First-principles data

Sr2HfSnO6 (Fm-3m, no. 225) / LDA (remark: doubtful: it includes the strain energy of another functional's geometry) / enthalpy of formation -3.24 eV atom⁻¹
ordered Mg0.5Zn0.5Sn2O5 (Amm2, no. 38), (001)-plane biaxial strain: -2% / PBEsol (remark: doubtful) / hole conductivity effective mass (directional harmonic mean) 1.476 m₀
AlTaSe4 (P-6m2, no. 187) / PBEsol (remark: doubtful) / DOS within ~0.4 eV of EF 0.676 states/eV per atom
TaNF (Cmmm, no. 65) / r2SCAN / DOS within ~0.2 eV of EF 0.384 states/eV per atom
CsSnClI2 (Pmmm), -1% uniaxial strain along [010] / PBE / V/N 43.7 Å3/atom
BaReO3 (P63mc, no. 186) / vdW-DF-C09 / V/N 14.9 Å3/atom
NaH (Fm-3m), +2.4% uniaxial strain along [001] / PBEsol / calculated bandgap 3.56 eV
cristobalite-type aluminum phosphate (I-4, no. 82) / PBE / V/N 16.1 Å3/atom [observed: AlPO4 (P3121): volume 12.89 Å³/atom (diffraction)]
ordered K0.5Na0.5F (R-3m, no. 166) / PBEsol (remark: without LO-TO splitting) / ω_max(Γ) 282 cm⁻¹
ordered Ge0.5Si2Sn0.5C2 (Imm2, no. 44), (001)-plane biaxial strain: +1% / PBE / lattice parameter a 3.153 Å / b-axis lattice constant 18.22 Å / c-axis lattice parameter 4.623 Å / ρ 4.399 g/cm³ / mean NN distance 2.000 Å / shortest C–neighbor distance in the first coordination shell 1.883 Å
Al2CS (R3m, no. 160), +2% strain along [11-20], no Poisson relaxation / LDA (remark: without LO-TO splitting) / ω_max(Γ) 743 cm⁻¹
ordered Mg0.25Zn0.75S (Pm, no. 6) / PBE0@PBE / calculated bandgap 4.33 eV [observed: Mg0.25Zn0.75S (alloy, P63mc): band gap 3.95 eV (film, 300 K, optical transmission)]
WSiC2 (P3m1, no. 156), P3m1-type order, 12% pairs of dissimilar atoms / SevenNet-l3i5 (machine-learned potential) / V/N 11.6 Å3/atom
YScBN3 (Imm2, no. 44) / PBEsol / V/N 11.6 Å3/atom
OsSi (P63/mmc), started as wurtzite / PBEsol / V/N 17.2 Å3/atom [observed: OsSi (P213): volume 13.22 Å³/atom (diffraction)]
MoSi2C3 (P3m1), +1.5% biaxial strain in the (0001) plane / rVV10 / V/N 11.8 Å3/atom